Simulation summary

DFT-PBEsol predicts that a Cl-on-Br substitution in a sheet of Cu2MoBr6 (1 out of 24) has an E_vac − E_F of 5.53 eV.
HISS gives MgYSc2O [P4/mmm] an electronic DOS in a window of about ±0.4 eV centered on the Fermi energy of 0.529 states/eV per atom.
vdW-DF-cx predicts that Ta4FeP [P4/mcc] has an electronic DOS in a window of about ±0.4 eV centered on the Fermi energy of 0.835 states/eV per atom.
DFT (LDA) predicts that a neutral interstitial H atom in Sr2PdGa3 [P-6m2] (relative to the pure elements, supercell of 24 atoms) (remark: doubtful: it includes the strain energy of another functional's geometry) has an energy of formation of -0.56 eV.
DFT (r2SCAN) predicts that MgCu2SiTe4 [I-42m] has a unit cell dimension a of 6.138 Å and a c lattice constant of 11.80 Å.
SevenNet-0 (machine-learned potential) predicts that CaIn2PbBr6 [R3] has an atomic volume of 37.6 Å³/atom.
In experiments on In0.5Ga0.5N (alloy, wurtzite, P63mc), the band gap is 1.75 eV (film, 295 K, optical absorption). hybrid DFT (HSE06) predicts that a neutral vacancy on the Ga sublattice (site 2 of 2) in ordered In0.5Ga0.5N [Amm2] (32-atom simulation cell) has a calculated largest energy gap near the Fermi level of 0.804 eV, a calculated energy gap between occupied and unoccupied states of 0.804 eV, a total spin moment per cell of 3 μB and a largest local spin magnetic moment μ_spin of 0.749 μB.
TASK predicts that a neutral vacancy on the Al sublattice in Sc5AlN6 [Pmmm] (48-atom simulation cell) (remark: doubtful) has a total spin moment per cell of 0.466 μB and a largest local spin magnetic moment μ_spin of 0.076 μB.
r²SCAN+rVV10+SOC predicts that La4Pt3Pb [Pmm2] has an electronic DOS in a window of about ±0.4 eV centered on the Fermi energy of 0.633 states/eV per atom.
MS-PBEl predicts that TiNi5 [Cmmm] (remark: doubtful: it includes the strain energy of another functional's geometry) has a formation energy per atom of -0.28 eV per atom.
mBEEF gives a W-on-Ti substitution in TiNb6Ga [Amm2] (1 out of 4) an electronic DOS in a window of about ±0.4 eV centered on the Fermi energy of 0.990 states/eV per atom.
DFT (r2SCAN) predicts that the (1 1 0) surface plane of BaPtPdAl2 [Cmme] (8.9 Å thick) has a calculated bandgap of 0.00 eV.
DFT (r2SCAN) predicts that Zr4SnPN2 [P-6m2] has a unit cell dimension a of 3.374 Å and a c lattice constant of 13.22 Å.
hybrid DFT (HSE06) gives a Ga-on-Ge substitution in Sr2GeO4 [Fddd] (1 out of 4) a calculated largest energy gap near the Fermi level of 4.171 eV, a calculated energy gap between occupied and unoccupied states of 0.315 eV, a total spin moment per cell of 1 μB and a largest local spin magnetic moment μ_spin of 0.225 μB.
DFT (r2SCAN) gives the (110) surface of Hf5Se4 [I4/m] (14.6 Å film) a mean NN distance of 2.740 Å, a film thickness measured between the outermost atomic centers of 12.12 Å and a smallest interatomic separation of 2.694 Å.
r²SCAN+D3(BJ)-ATM gives a Bi-on-Mg substitution in MgGeP2 [I-42d] (1 out of 10) a substitution energy of 3.42 eV.
hybrid DFT (HSE06) predicts that the (0 0 1) surface plane of LaPtAl [Pnma] (7.8 Å thick) (remark: doubtful: it includes the strain energy of another functional's geometry) has a γ_surf of 1.30 J m⁻².
DFT (LDA) predicts that an As-on-N substitution (site 1 of 4) in Sr2TaN3 [C2/c] (1 out of 12) (remark: doubtful: it includes the strain energy of another functional's geometry) has a substitution energy of 2.25 eV.
DFT (r2SCAN) gives Sc2Hf2Pd9Pt3 [I4/mmm] a formation energy per atom of -0.99 eV per atom.
hybrid DFT (HSE06) predicts that a film with its surfaces parallel to the (010) planes of Cr2B (with a thickness of about 7 Å) has an E_vac − E_F of 3.84 eV.
r²SCAN+rVV10 predicts that the (0 1 0) surface plane of Pd3Sb2 [Ibam] (16.3 Å thick) has a γ_surf of 0.83 J m⁻².
DFT (r2SCAN) predicts that the (100) surface of Hf2Au3 [P4/nmm] (7.0 Å film) has a γ_surf of 2.03 J m⁻².
DFT-PBEsol gives a Sb-on-Zr substitution in rock-salt ZrC [Fm-3m] (1 out of 16) a substitution energy of 6.32 eV.
GLLB-SC predicts that ordered Mg0.25Cd0.75S0.375Se0.625 [Cm] has a calculated largest energy gap near the Fermi level of 2.087 eV and a calculated energy gap between occupied and unoccupied states of 2.087 eV.